Computed values

[r²SCAN+rVV10] niobium tungsten telluride (NbWTe₅) [No. 11]: formation energy per atom = -0.25 eV atom⁻¹
[rev-vdW-DF2] tantalum niobium rhenium selenide (Ta₂NbReSe₈) [No. 25]: N(E) within ~0.4 eV of E_F = 0.417 states/eV per atom
[DFT-PBEsol] ordered W₀.₅Mo₀.₅O₃, atomically thin sheet, ε_biax = -1% in plane (remark: doubtful): electron affinity = 7.81 eV
[TASK] Cd2Mg6S5Te3 [P3m1], -1% biaxial strain in the (0001) plane: hole eff. mass (directional harmonic avg.) = 0.413 mₑ
[DFT (r2SCAN)] tungsten gallium carbide (W₃GaC₂) [No. 194], at 4 GPa: dilatation ΔV/V = -1.466 %
[PBE0@PBE] O₄SiZr [No. 166]: calculated band gap = 4.01 eV [lab value: O4SiZr (I41/amd): band gap 7.1 eV (estimate from synchrotron-excited luminescence spectra)]
[DFT (r2SCAN)] V-Nb-Fe compound VNbFe₄ [No. 216], lattice parameters set to VReFe₄ values: mean NN distance = 2.494 Å, average distance from the Nb site to its 16 nearest neighbors = 2.804 Å
[DFT (LDA)] Ir-Co compound Ir₅Co₇ [No. 156] (remark: not the ground state; doubtful: it includes the strain energy of another functional's geometry): formation energy per atom = 0.09 eV atom⁻¹
[PBE0-1/3] sodium molybdenum oxide (Na₂Mo₂O₇) [No. 2]: bulk modulus B_0 = 44 GPa
[PET-OMat-S (machine-learned potential)] Mn-Co-Cd compound MnCoCd₂ [No. 123]: bulk modulus B_0 = 91 GPa
[SOGGA] Co-Pt-Ni compound Co₂Pt₃Ni₂ [No. 107], +1.2% uniaxial deformation along [110]: total magnetic moment per atom = 0.85 μB/atom
[DFT-PBEsol] Ce4CuPt3In2 [Amm2]: N(E) within ~0.2 eV of E_F = 1.976 states/eV per atom, VRH shear modulus G = 37.92 GPa, Hill-averaged Young's modulus = 101.0 GPa, Poisson's ratio (Hill) = 0.332, longitudinal wave velocity of the polycrystalline aggregate = 3.730 km s⁻¹, polycrystalline transverse sound velocity = 1.870 km s⁻¹
[PET-OMat-S (machine-learned potential)] Ni-Hg-Al compound Ni₃HgAl₂ [No. 123]: frequency of the lowest Γ-point optical mode (negative values denote imaginary frequencies) = 72.57 1/cm
[PET-OMat-S (machine-learned potential)] Ti-Au-Al compound TiAuAl [No. 194], +0.75% biaxial strain parallel to (10-10): mean atomic volume = 16.6 Å³ per atom
[DFT (r2SCAN)] Fe-Co-Ni compound Fe₆CoNi [No. 187]: mass per unit volume = 8.052 g/cm^3, mean NN distance = 2.505 Å, a = 2.505 Å, c-axis length = 17.18 Å, average distance from the Fe site to its 12 nearest neighbors = 2.552 Å
[rVV10] CS₂ [No. 136]: frequency of the lowest Γ-point optical mode (negative values denote imaginary frequencies) = 58.56 1/cm
[PET-OMat-S+D3(BJ) (machine-learned potential)] Pb2Hg3Te5 [I-4m2] (remark: without LO-TO splitting): highest-frequency Γ mode without LO–TO splitting = 126 1/cm
[LDA (VWN)] Np-Al compound NpAl₃ [No. 221], +3% uniaxial deformation along [110] (remark: not the ground state): total magnetic moment per atom = 0.96 μB/atom
[DFT (r2SCAN)] Pd-Pt-Ni compound PdPt₄Ni₃ [No. 139], +1.5% biaxial strain parallel to (110) (remark: doubtful): mean atomic volume = 13.9 Å³ per atom
[r²SCAN0] wurtzite PoZn, +3% biaxial strain parallel to (0001) (remark: doubtful): calculated lowest direct bandgap = 1.192 eV
[RS-DDH] CsAgCdSe2 [I-4m2]: calculated band gap = 1.82 eV
[AM05] Mo-Rh-Co compound MoRh₂Co [No. 63]: N(E) within ~0.2 eV of E_F = 0.938 states/eV per atom, highest spin moment of any atom = 0.000 μB
[DFT (LDA)] Hf2TiTe6 [C2/m] (remark: doubtful: it includes the strain energy of another functional's geometry): formation energy per atom = -0.74 eV atom⁻¹
[DFT (LDA)] calcium tin oxide (CaSnO₃) [No. 127]: formation energy per atom = -2.56 eV atom⁻¹
[DFT (r2SCAN)] MnAl6 [Cmcm], -2.25% uniaxial strain along [001]: mean atomic volume = 14.8 Å³ per atom
[DFT (r2SCAN)] MnCr3Pt12 [Im-3m]: N(E) within ~0.4 eV of E_F = 1.041 states/eV per atom, spin polarization ratio near the Fermi energy = 46.53 %, VRH shear modulus G = 91.11 GPa, Hill-averaged Young's modulus = 242.2 GPa, second-order elastic constant C11 = 335.9 GPa, second-order elastic constant C12 = 186.9 GPa
[HISS] Mg-Zr-Au compound MgZrAu [No. 129]: calculated band gap = 0.00 eV
[DFT (LDA)] hexachlorobenzene (C₆Cl₆), +0.5% biaxial strain parallel to (100) (remark: doubtful): average electron effective mass = 4.57 mₑ
[r²SCAN+rVV10] C₃Si₅ [No. 25]: N(E) within ~0.2 eV of E_F = 0.180 states/eV per atom
[CHGNet 0.3.0 (machine-learned potential)] Np [No. 129], (001) in-plane biaxial strain of +3%, no out-of-plane cell relaxation (remark: doubtful: it relaxed to a cell whose proportions differ from the given one's by over 8%; without LO-TO splitting): highest-frequency Γ mode without LO–TO splitting = 123 1/cm
[DFT (r2SCAN)] Mg-Pb compound Mg₄Pb [No. 164] (remark: without LO-TO splitting): highest-frequency Γ mode without LO–TO splitting = 259 1/cm
[PET-OMat-S (machine-learned potential)] IrGe4 [P3121]: mean atomic volume = 18.0 Å³ per atom